DFT results

## As1 Cu2 (100) in #129, 9.4-Å-thick slab
DFT (PBEsol) results
theoretical bandgap: 0.00 eV

## YNbO4 in P21
DFT (PBE) results
theoretical bandgap: 2.89 eV
observed: YNbO4 (C2/c): optical gap = 4.4 eV (at an unstated temperature, from Tauc plots of transmittance, on a single crystal)

## Ir3Al in Pm-3m, neutral Al vacancy, 32-atom cell
TPSS results
electronic density of states near the Fermi level (within about 0.4 eV): 0.938 states/eV per atom

## Cu2 Sb2 Sr1 in #129, neutral Cu_Sb (5-fold site), 30-atom simulation cell, with respect to the elemental phases
PET-MAD-S 1.6 (machine-learned potential) results
defect formation enthalpy ΔH_f: 2.02 eV

## In4Sb3As in I-42m
RPBE+D3 results
remark: doubtful: it includes the strain energy of another functional's geometry
InSb–InAs mixing energy (I-4m2 endmembers as reference): 8.435 meV per atom

## antimony selenoiodide in #62, Br_Se, substituted fraction x = 1/8
PET-OMat-S+D3(BJ) (machine-learned potential) results
ΔE_sub: -0.04 eV

## ordered Hf0.5Ti0.5Ge0.5Si1.5 (100) in #5, 8.6-Å-thick slab
r2SCAN+D3(BJ)-ATM results
surface formation energy: 1.88 J/m^2

## Au2 Cu2 In3 Sn1 in #156
DFT-LDA results
remark: doubtful: it includes the strain energy of another functional's geometry
AuCuSn2–AuCuIn2 mixing energy (P-3m1 endmembers as reference): -3.754 meV per atom

## NbWS4, sheet
PW91 results
electronic density of states near the Fermi level (within about 0.4 eV): 0.432 states/eV per atom

## cubic CsPbBr3 in Pm-3m
PBE+D3(BJ) results
volume: 41.7 Å3/atom
observed: volume = 40.45 Å³/atom (diffraction)

## C1 Ge3 (11-20) in #156, 9.1-Å-thick slab
optB88-vdW results
electron work function: 4.56 eV

## C1 I1 Y1, Te_I in a sheet, substituted fraction x = 1/8
MACE-MPA-0 (machine-learned potential) results
ΔE_sub: 0.97 eV

## Al3In in I4/mmm
DFT-LDA results
remark: doubtful: it includes the strain energy of another functional's geometry
ΔE_f: 0.13 eV/atom

## half-Heusler ScPdSb in F-43m
PW91 results
volume: 21.7 Å3/atom

## Bi2 K1 in #227, neutral V_K, periodic cell with 24 atoms
DFT (r2SCAN) results
remark: doubtful: the k-mesh, or the interpolation on it, may be too coarse
electronic density of states near the Fermi level (within about 0.4 eV): 0.265 states/eV per atom

## ordered Hf0.25Zr0.75O2 in #38, Ta_Zr (site 1 of 2), substituted fraction x = 1/6
AM05 results
remark: doubtful: it includes the strain energy of another functional's geometry
ΔE_sub: 3.46 eV

## ordered GaTe0.5Se0.5 in #8, Sb_Te (site 2 of 3), substituted fraction x = 1/9
PBE+D3(BJ) results
a-axis lattice constant: 16.44 Å
cell length b: 3.977 Å
c-axis length: 10.16 Å
average nearest-neighbor distance at the 3-coordinate dopant site: 2.630 Å
relative variation of the volume per atom: -1.153 %

## La3 Sn1 in #221, Bi_Sn, substituted fraction x = 1/8
DFT (PBE) results
ΔE_sub: -0.12 eV

## alpha-molybdenum disilicide (100) in #139, 6.4-Å-thick slab
DFT-LDA results
remark: doubtful: it includes the strain energy of another functional's geometry
surface formation energy: 3.09 J/m^2

## L21 MnNi2Sb
DFT (PBEsol) results
a-axis lattice constant: 5.969 Å
observed: a = 6.013 Å (Cu2AlMn type (L21))

## CaCuPt4 in Cmmm
PET-OMAD-S (machine-learned potential) results
G_VRH: 68.19 GPa
E_Hill: 179.4 GPa
maximum zone-centre vibrational frequency of the computational cell: 264.1 cm^-1
CaCu5–CaPt5 mixing energy (P6/mmm endmembers as reference): -55.70 meV per atom
VRH Poisson's ratio: 0.316
aggregate compressional wave velocity V_P: 4.202 km/s

## Ba2 Mo1 O8 Ru1 Sr2 in #38, neutral V_Ba (site 1 of 2), periodic cell with 28 atoms
DFT (PBEsol) results
M_tot per cell: 2 μB
maximum spin magnetic moment on a single atom: 0.819 μB

## titanium(III) oxychloride in #59, two-dimensional crystal, 2-layer slab
PBE+D3(BJ) results
electron work function: 5.15 eV

## SnSiO4 in P-421m, (100) surface, 8.9 Å film
HSE06@PBE results
theoretical E_g^dir: 3.789 eV